Simulation summary

Bi4CsK2RbSr4 [I4mm] by MS1 (remark: doubtful: it includes the strain energy of another functional's geometry) → energy of mixing from RbKSr2Bi2 and CsKSr2Bi2 in the P4mm structure 0.157 meV/atom
Cr3Nb2Ta2 [P3m1] by PET-OMat-S (machine-learned potential) → energy of formation 0.0 eV/atom
BaIr2Sn2 [I4/mmm] by DFT (r2SCAN) → lattice constant a 4.479 Å, lattice constant c 12.01 Å
Ta2MoGe2Si4 [C2], (001) surface, 6.6 Å film by hybrid DFT (HSE06) → work function 4.1 eV
MgSr5 [R32] by DFT (PBEsol) → volume 46 Å³/atom
Hf3N5Ti2 [I4/mmm], neutral missing hafnium atom (site 2 of 2), 50-atom supercell by hybrid DFT (HSE06) → density of states within about 0.4 eV of the Fermi level 0.261 states/eV per atom
CuScSe2 [P2/m], bromine substitutional on selenium (next to 2 Cu and 3 Sc), 12.5% Br-doped by DFT (PBEsol) → lattice constant a 6.267 Å, lattice constant b 3.837 Å, lattice constant c 6.635 Å, mean distance from the doped site to its 5 nearest neighbours 2.953 Å, change in volume per atom -0.328 %
Ag3La5 [P4/mmm] by r²SCAN+D3(BJ) → energy of formation -0.2 eV/atom
Cs3VO2S2 [Imm2], (100) surface, 16.3 Å film by hybrid DFT (HSE06) → ionization energy 4.6 eV
HgZn3STe3 [Amm2], (010) surface, 17.0 Å film by SevenNet-0 (machine-learned potential) → surface energy 0.2 J/m2
La2HFCl4 [C2/m] by HSE06+D3 → volume 24 Å³/atom
Pb2Sn2Te3Se [Cm] by SOGGA11 (remark: doubtful: it includes the strain energy of another functional's geometry) → energy of mixing from PbSnSe2 and PbSnTe2 in the P21/m structure 69.85 meV/atom
Cu2Zn3 [Fdd2], (010) surface, 9.2 Å film by hybrid DFT (HSE06) → theoretical band gap 0.0 eV
Al5P2Sb3 [Imm2] by hybrid DFT (HSE06) → lattice constant a 4.159 Å, lattice constant b 20.91 Å, lattice constant c 5.847 Å, density 3.671 g/cm³, mean distance to the nearest neighbour 2.482 Å, shortest distance between two atoms 2.387 Å
AsGa3InP3 [R3m], (11-20) facet, d_slab = 4.0 Å by SevenNet-l3i5 (machine-learned potential) → surface energy 0.4 J/m2
wurtzite CdTe [P63mc] by PBE0@PBE → theoretical band gap 2.1 eV; vs lab value: CdTe (P63mc): band gap = 1.47 eV (film, UV-Vis absorption)
Ca3O6Ta [R-3], neutral missing oxygen atom (site 2 of 2), 40 atoms per supercell, pure elements as reference by hybrid DFT (HSE06) (remark: doubtful: it includes the strain energy of another functional's geometry) → defect formation energy -2.5 eV
AlCaMgTl2 [F222] by DFT (PBEsol) → volume 25 Å³/atom
GeMoO4 [I41md], (110) facet, d_slab = 4.5 Å by hybrid DFT (HSE06) → theoretical smallest direct gap 3.199 eV, largest spin moment on one atom 0.000 μB
BiO8SbSc2 [Cmmm], (010) facet, d_slab = 10.4 Å by DFT (r2SCAN) → theoretical band gap 1.0 eV
CuNi8SbSn2 [Cm], neutral missing copper atom, 48-atom supercell by hybrid DFT (HSE06) → density of states within about 0.4 eV of the Fermi level 0.434 states/eV per atom
Ba2NaO12Sr2Ta3 [Fmmm] by DFT (r2SCAN) (remark: doubtful: the cell and its end members may not have kept one structure) → energy of mixing from NaBa4Ta3O12 and NaSr4Ta3O12 in the Im-3m structure 2.469 meV/atom
stishovite (silicon(IV) oxide) [P42/mnm], beryllium substitutional on silicon, on 1 of 16 sublattice sites by hybrid DFT (HSE06) → theoretical widest gap near the Fermi level 7.340 eV, theoretical gap between filled and empty levels 0.000 eV; vs lab value: undoped SiO2 (P42/mnm): optical gap = 8.75 eV (single crystal, 290 K, optical absorption threshold)
Cd2P3SbSn2 [C2], selenium substitutional on phosphorus (site 2 of 2), on 1 of 12 sublattice sites by hybrid DFT (HSE06) (remark: doubtful) → substitution energy 0.1 eV
MoS8WZr2 [Pm], tantalum substitutional on zirconium (site 2 of 2), on 1 of 8 sublattice sites by r²SCAN+D3(BJ) → substitution energy 0.6 eV
Al3HfNi4 [R-3m] by HSE12 → density of states within about 0.4 eV of the Fermi level 0.338 states/eV per atom
Co3IrRu3Ta [P-4m2], neutral missing iridium atom, 32 atoms per supercell, pure elements as reference by r²SCAN+rVV10 → defect formation energy 2.8 eV
SnPt2O6 [C2/m], sheet, 1 layer by HSE06+D3 → electron affinity 4.8 eV
C15 TaV2, antimony substitutional on vanadium, on 1 of 16 sublattice sites by DFT (LDA) (remark: doubtful: it includes the strain energy of another functional's geometry) → substitution energy -0.5 eV
La2SnO5 [Pbam], (100) surface, 9.8 Å film by r²SCAN+rVV10 → surface energy 1.1 J/m2
Co2Ni3V4 [Fmm2] by N12 (remark: doubtful: it includes the strain energy of another functional's geometry) → energy of mixing from V4Co5 and V4Ni5 in the I4/mmm structure 22.37 meV/atom
AlAsC2Mn4 [P-6m2], nitrogen substitutional on carbon, on 1 of 8 sublattice sites by hybrid DFT (HSE06) → net spin moment of the cell 41.38 μB, largest spin moment on one atom 3.063 μB